Computed values

Zr3S4Se2 (P-3m1) by optB88-vdW → formation enthalpy -1.68 eV atom⁻¹
NbWMo2 (Pm), -3% (001) biaxial strain by DFT (PBE) → length of lattice vector a 5.163 Å, b 4.390 Å, c-axis lattice parameter 5.711 Å, density 12.20 g/cm3, average nearest-neighbor distance 2.690 Å, shortest bond length from Nb to its first coordination sphere 2.704 Å
ferberite (ferrous tungstate), +0.8% uniaxial strain parallel to [001] by DFT (PBE) → cell volume per atom 11.3 A^3/atom; vs experimental value: unstrained FeWO4 (P2/c): volume 11.66 Å³/atom (diffraction)
PdAu7 (Cmmm), -1% uniaxial strain along [100] by PET-OMAD-S (machine-learned potential) → total energy per atom referenced to zero strain 0.415 meV/atom, uniaxial stress σ (positive in tension) -0.838 GPa
Ga2AlP3 (I-4m2), -1% biaxial strain in the (110) plane by GFN1-xTB (tight binding) → cell volume per atom 21.9 A^3/atom
AgAuO (Cmme) by DFT (PBEsol) → maximum first-shell bond length around gold 1.996 Å
LaY (R-3m), at p = 4 GPa by PET-MAD-S 1.6 (machine-learned potential) → ΔH relative to P-6m2 19.19 meV/atom
Mg7ZnO8 (P2/m), -3% (010) biaxial strain by DFT (PBE) → lowest zone-center optical phonon frequency (negative if imaginary) 136.4 cm⁻¹, relative permittivity εr (electronic contribution, averaged over directions) 3.317, long-wavelength refractive index n∞ averaged over polarisation directions 1.821